Formula  Space group  Theory  Result  measured
SnI2Cl2(111) surface  C2/c  r2SCAN+rVV10  surface energy σ 0.1 J/m^2  -
LaCr2Si2C  P4/mmm  GGA-PBEsol  mean atomic volume 14 Å3/atom  -
Ca3PCl3 perovskite  -  r²SCAN  mean atomic volume 26 Å3/atom  volume 26.22 Å³/atom (diffraction)
NaBa2Al2H11  I4/mmm  G₀W₀@r2SCAN, before the exciton  calculated G0W0 band gap without excitonic effects 4.83 eV  -
AgAlGeSe4(101) surface  I-4  r²SCAN  surface energy σ 0.5 J/m^2  -
B6P (boron subphosphide)  R-3m  HSE  calculated smallest direct band-gap energy Eg,dir 3.49 eV  -
Al4GeO8  C2/m  G0W0 with the Bethe-Salpeter equation (from r2SCAN)  calculated optical band gap (G0W0-BSE) 6.47 eV; G0W0-BSE energy of the first direct exciton 6.53 eV; calculated Eb of the optical-gap exciton 0.81 eV  -
Fe15O16  P1  r2SCAN+U  mean atomic volume 10 Å3/atom  -
B3 aluminum phosphide  -  diffusion Monte Carlo on cohesion (with LDA's fixed nodes, against r2SCAN)  ΔE_coh (DMC − DFT) -0.06 eV/atom  -
Er2Cu(SO4)2(TeO3)2  P-1  r2SCAN+U  incompressibility 61 GPa  -
MoMnAs2(120) surface  Pmn21  r²SCAN  surface energy σ 1.1 J/m^2  -
alpha-FeC2O4·2H2O  -  r²SCAN  ΔEf -1.2 eV/atom  -